DFT results

Formula & Space group & System & Theory & Remark & Result & measured \\
\hline
Zr4ZnGaC2 & P-6m2 & (11-20) surface, 8.2 Å film & PBEsol & - & E$_{vac}$ − E$_F$ 2.98 eV & - \\
HfZrNb$_2$N$_4$ & P$\bar{6}$m2, #187 & substitutional B impurity at the N site (next to 3 Nb and 3 Zr), substituted fraction x = 1/16 & r2SCAN+SOC & - & D(E) averaged from about 0.4 eV below to about 0.4 eV above E$_F$ 0.364 states/eV per atom & - \\
Cu$_4$Al$_3$ & R3, #146 & - & EAM (force field) & - & VRH shear modulus G 25.26 GPa; VRH Young's modulus 69.57 GPa; second-order elastic constant C$_{11}$ 140.2 GPa; second-order elastic constant C$_{12}$ 77.00 GPa; second-order elastic constant C$_{13}$ 65.46 GPa; second-order elastic constant C$_{33}$ 151.9 GPa & - \\
stannite-type Cu$_2$ZnSiTe$_4$ & - & substitutional Mo impurity at the Si site, substituted fraction x = 1/5 & r2SCAN & - & unit-cell edge length a 5.991 angstrom; lattice constant c 11.91 angstrom; average nearest-neighbor distance at the 4-coordinate dopant site 2.637 angstrom; relative change in volume per atom 0.584 % & - \\
ThFe$_2$Ge$_2$ & I4/mmm, #139 & neutral Th vacancy defect, simulation box of 25 atoms & PBEsol & - & D(E) averaged from about 0.4 eV below to about 0.4 eV above E$_F$ 0.958 states/eV per atom & - \\
MoFeRhNi & I-4m2 & - & r2SCAN & - & magnetic moment 0.64 μB per atom & - \\
Mg$_5$PbNb$_2$Ir$_8$ & P4/mmm, #123 & widely separated impurity pair & LDA & doubtful: the average over energy may be far from the value at the Fermi level itself, and can even change the other way & D(E) averaged from about 0.4 eV below to about 0.4 eV above E$_F$ 0.426 states/eV per atom & - \\
HfZr$_2$Ni$_3$Ga$_3$ & Amm2, #38 & - & MS-B86bl & doubtful: it includes the strain energy of another functional's geometry & formation energy -0.71 eV/atom & - \\
GeS2 & I-42d & I substituting for S, 1 in 20 & HSE06 & - & calculated largest gap near E$_F$ 1.444 eV; calculated energy of the lowest unoccupied state relative to the highest occupied state 1.180 eV; total magnetization of the cell 1 μB; highest spin moment of any atom 0.226 μB & undoped GeS2 (amorphous): optical gap = 3.15 eV \\
BaAgZn$_2$Ga & C2, #5 & - & r2SCAN & doubtful: the k-mesh, or the interpolation on it, may be too coarse & unit-cell edge length a 6.631 angstrom & - \\
Ta2Mo5C3N4 & P-6m2 & - & r2SCAN & - & formation energy -0.41 eV/atom & - \\
Al$_3$PAs$_2$ & C2, #5 & neutral Al vacancy defect (site 3 of 3), relative to the pure elements, supercell of 48 atoms & SevenNet-l3i5+D3(BJ) (machine-learned potential) & - & ΔE$_f$ 2.44 eV & - \\
FeCoP4 & P2/m & neutral Fe vacancy, 24-atom cell & PBEsol & - & average outward displacement of the defect's nearest neighbors -0.073 angstrom; greatest distance moved by any host atom 0.208 angstrom & - \\
Ba$_3$CaRu$_2$O$_9$ & P$\bar{3}$m1, #164 & substitutional Hf impurity at the Ba site (site 1 of 2), substituted fraction x = 1/6 & r2SCAN & doubtful: the average over energy may be far from the value at the Fermi level itself, and can even change the other way & D(E) averaged from about 0.4 eV below to about 0.4 eV above E$_F$ 0.633 states/eV per atom & - \\
Cd$_4$Hg$_3$S$_6$Se & R3m, #160 & neutral Cd vacancy defect (site 2 of 4), relative to the pure elements, supercell of 42 atoms & PBEsol & - & ΔE$_f$ 3.84 eV & - \\
Co2PdNi & I-4m2 & - & r2SCAN & - & unit-cell edge length a 3.705 angstrom; lattice constant c 6.937 angstrom; mass density 9.868 g/cm³; average nearest-neighbor distance 2.538 angstrom; shortest interatomic distance 2.538 angstrom & - \\
PtAlO4 & Pmmm & - & PBEsol & - & formation energy -1.50 eV/atom & - \\
Au$_3$Sb$_2$ & Pbam, #55 & (010) surface plane, 16.8 Å thick film & HSE06 & doubtful & D(E) averaged from about 0.2 eV below to about 0.2 eV above E$_F$ 0.334 states/eV per atom & - \\
Y$_2$CuAgSe$_4$ & Pm, #6 & - & r2SCAN & - & bulk modulus K 54 GPa & - \\
RbC$_2$N$_2$I$_3$ & Pmmn, #59 & substitutional Se impurity at the I site (1-fold site), substituted fraction x = 1/12 & HSEsol & - & calculated largest gap near E$_F$ 2.470 eV; calculated energy of the lowest unoccupied state relative to the highest occupied state 1.335 eV; total magnetization of the cell 1 μB; highest spin moment of any atom 0.242 μB & - \\
Ta$_8$W & I4/mmm, #139 & (100) surface plane, 19.6 Å thick film & mBEEF & - & calculated band gap 0.00 eV & - \\
Ga6P5Sb & P3m1 & Si substituting for Ga (site 3 of 6), 1 in 18 & PBEsol & - & ΔE$_{sub}$ 1.21 eV & - \\
RuIrCo$_4$ & Amm2, #38 & - & PBEsol & - & magnetic moment 0.96 μB per atom & - \\
Cs3Bi2Br9 & P-3m1 & - & r2SCAN & - & unit-cell edge length a 8.032 angstrom; lattice constant c 9.931 angstrom & a = 7.98, c = 9.87 Å (powder X-ray diffraction) \\
Pd$_8$As$_2$P & C2/m, #12 & - & HSE06 & doubtful: it includes the strain energy of another functional's geometry & formation energy -0.57 eV/atom & - \\
HgS (mercury sulfide) & Pmmn, #59 & (001) surface plane, 12.4 Å thick film & r2SCAN & - & average nearest-neighbor distance 2.447 angstrom; slab thickness between the outermost nuclei 11.10 angstrom; shortest interatomic distance 2.320 angstrom & - \\
In5GaP2As4 & P3m1 & neutral In vacancy (site 5 of 5), 48-atom cell & r2SCAN & - & calculated energy of the lowest unoccupied state relative to the highest occupied state 0.000 eV & - \\
Co$_{11}$Pd$_3$Ni$_2$ & Pm, #6 & neutral Ni vacancy defect (next to 10 Co, 1 Ni and 1 Pd), relative to the pure elements, supercell of 32 atoms & BEEF-vdW & doubtful: it includes the strain energy of another functional's geometry & ΔE$_f$ 1.62 eV & - \\
Cu$_4$Au$_4$In & Cm, #8 & - & PBEsol & - & mass density 14.21 g/cm³; average nearest-neighbor distance 2.627 angstrom; unit-cell edge length a 9.564 angstrom; unit-cell parameter b 8.519 angstrom; lattice constant c 3.569 angstrom; ∠(a, c) of the conventional cell 111.6 ° & - \\
Ru$_2$PtNiAl$_4$ & P4/mmm, #123 & - & PBEsol & - & cell volume per atom 13.1 A^3/atom & - \\
Zn13Al2 & R-3m & neutral Al interstitial, 30-atom cell, Al-rich & r2SCAN & - & ΔE$_f$ 0.55 eV & - \\
CdHgZnS$_3$ & C2, #5 & - & PET-OMAD-S+D3(BJ) (machine-learned potential) & - & VRH shear modulus G 26.25 GPa; VRH Young's modulus 68.88 GPa; Poisson's ratio (Voigt–Reuss–Hill average) 0.312; longitudinal sound velocity v$_l$ (polycrystalline) 3.764 km/s; transverse elastic wave velocity in the polycrystal 1.968 km/s; Θ$_D$ (elastic) 244.1 K & - \\